When BaBrI (space group No. 156) is calculated with LDA, the V/N is 42.2 Å3/atom. We ran r²SCAN on Cs4Mn2O5 (space group Cm) and found that its largest local magnetic moment (spin contribution) is 3.650 μ_B. When Ge$_{2}$Si$_{9}$C (space group No. 156) is calculated with GFN1-xTB (tight binding), the lowest optical phonon frequency at Γ (imaginary shown as negative) is 47.81 cm⁻¹. We ran GGA-PBEsol on NaSrP (space group No. 189) (biaxially strained by +1% in the (0001) plane) (remark: without LO-TO splitting) and found that its maximum zone-center phonon frequency (no LO-TO splitting) is 250 cm⁻¹. We ran HSE06@PBE on In$_{2}$GaP$_{3}$ (space group No. 119) (biaxially strained by -1% in the (110) plane) and found that its calculated E$_{g}$ (direct) is 1.623 eV. When In2AlPSb2 (space group P3m1) is calculated with PW91 (remark: doubtful), the elastic stiffness coefficient c$_{44}$ is 22.80 GPa, the Hill-averaged Poisson ratio is 0.278, the Vickers hardness H$_{V}$ from an empirical formula is 3.645 GPa, the v$_{L}$ (polycrystal) is 4.088 km s⁻¹, the polycrystalline shear wave velocity is 2.267 km s⁻¹ and the Debye temperature from elastic constants is 238.6 K. We ran GFN1-xTB (tight binding) on Ge$_{3}$Si (space group No. 115) (under uniaxial strain of -1% in the [001] direction) and found that its V/N is 23.6 Å3/atom. We ran GGA-PBEsol on CdMnSSe (space group No. 8) (strained +1.2% in shear between [010] and [001]) and found that its mean nearest-neighbour distance is 2.422 Å, its shortest center-to-vertex distance in the Cd coordination polyhedron is 2.520 Å and its longest Cd–X distance (X = first-shell neighbor) is 2.636 Å. When Ta3CN2 (space group C2/m) (+1% uniaxial strain along [100]) is calculated with PET-OMAD-S (machine-learned potential), the E$_{strain}$ is 1.303 meV per atom and the stress along the uniaxial loading direction (positive for tension) is 3.817 GPa. When Ti$_{6}$C$_{5}$N (space group No. 164) (at the lattice parameters of Zr$_{6}$C$_{5}$N) is calculated with r²SCAN, the N(E) within ~0.4 eV of E$_{F}$ is 0.225 states/eV per atom. When an atomically thin sheet of Al$_{2}$PBr is calculated with GGA-PBE, the electron affinity is 4.46 eV. We ran GGA-PBEsol on ZrSi$_{5}$C$_{6}$ (space group No. 156) and found that its calculated bandgap energy is 0.90 eV. When YTlO$_{3}$ (space group No. 155) (at the lattice parameters of YInO$_{3}$) is calculated with GGA-PBE, the mean nearest-neighbour distance is 2.195 Å and the mean Tl-site bond distance (CN = 6) is 2.287 Å. When ScBiFe$_{2}$O$_{6}$ (space group No. 146) is calculated with GGA-PBE, the a-axis lattice constant is 5.416 Å, the cell parameter along the c axis is 14.08 Å, the mass per unit volume is 6.429 g cm⁻³ and the mean nearest-neighbour distance is 2.016 Å. We ran GGA-PBEsol on CuAu-I-type PtMn (biaxially strained by -1% in the (110) plane) (remark: not the ground state) and found that its relative change in the (110) interplanar spacing is 1.093 %. We ran PBE+D3(BJ) on MgSiN2 (space group P-6m2) and found that its V/N is 12.9 Å3/atom. When AuCr$_{2}$GaO$_{4}$ (space group No. 12) is calculated with GGA-PBEsol (remark: not the ground state), the lowest optical phonon frequency at Γ (imaginary shown as negative) is 54.82 cm⁻¹. When kesterite-type Cu$_{2}$ZnSnSe$_{4}$ (biaxially strained by +1.5% in the (001) plane) is calculated with GGA-PBEsol, the V/N is 22.9 Å3/atom. Experiment gives unstrained Cu2ZnSnSe4 (I-42m) a volume of 22.93 Å³/atom (diffraction). When alpha-W is calculated with LDA, the bulk elastic modulus is 348 GPa. When it is measured, the bulk modulus is 323 GPa (bcc). When monoclinic BaBiO$_{3}$ (space group No. 12) (biaxially strained by +1% in the (001) plane) is calculated with GGA-PBEsol, the V/N is 16.6 Å3/atom. In experiments on unstrained BaBiO3 (C2/m), the volume is 16.35 Å³/atom (diffraction). When ZrS2 (space group Pca21) is calculated with LDA (remark: doubtful: it includes the strain energy of another functional's geometry), the formation energy from the elements is -1.65 eV per atom. In experiments on ZrS2 (α, P-3m1), the formation enthalpy is -577.39 kJ/mol (298 K). When BaAu$_{5}$ (space group No. 191) is calculated with r²SCAN, the V/N is 22.3 Å3/atom. Experiment gives BaAu5 (P6/mmm) a volume of 21.23 Å³/atom (diffraction). When In$_{2}$GeSiO$_{7}$ (space group No. 8) is calculated with GGA-PBE (remark: doubtful), the directionally averaged hole effective mass (harmonic mean) is 1.728 m_0. When Mo$_{3}$VTe$_{8}$ (space group No. 187) is calculated with r²SCAN, the largest local magnetic moment (spin contribution) is 1.199 μ_B. We ran GGA-PBEsol on NbMo$_{2}$ (space group No. 69) and found that its V/N is 16.0 Å3/atom. When Pb$_{2}$SSe (space group No. 123) (biaxially strained by -1.2% in the (001) plane) is calculated with GGA-PBE, the V/N is 28.0 Å3/atom. When an atomically thin sheet of SrHfSe$_{6}$ is calculated with GGA-PBEsol (remark: doubtful), the workfunction is 4.67 eV. When SrPbSn$_{2}$O$_{6}$ (space group No. 31) is calculated with SevenNet-l3i5 (machine-learned potential), the V/N is 13.9 Å3/atom. When RhCoAs (space group No. 62) (+3.6% axial strain along [010] at fixed cross-section) is calculated with GGA-PBE, the mean nearest-neighbour distance is 2.362 Å, the shortest center-to-vertex distance in the As coordination polyhedron is 2.311 Å and the longest As–X distance (X = first-shell neighbor) is 2.722 Å. We ran PET-OMat-S (machine-learned potential) on GaAlP$_{2}$ (space group No. 156) (under uniaxial strain of -1.5% in the [11$\bar{2}$0] direction) and found that its V/N is 20.7 Å3/atom. We ran r²SCAN on AlGa3P3N (space group R3m) and found that its formation energy from the elements is -0.47 eV per atom. When Al$_{2}$TeSe (space group No. 186) is calculated with rev-vdW-DF2, the bulk elastic modulus is 27 GPa.